HSE06+D3 run on spinel Tm2CdS4 finished: lattice constant a = 10.983 Å [observed: a = 11.1 Å (spinel)]
revTPSS run on double perovskite tricalcium tungstate finished: lattice constant a = 5.535 Å, lattice constant b = 5.832 Å, lattice constant c = 9.715 Å, cell angle β = 124.49 degrees [observed: a = 5.546, b = 5.809 Å (powder X-ray diffraction, on the paper's own axes)]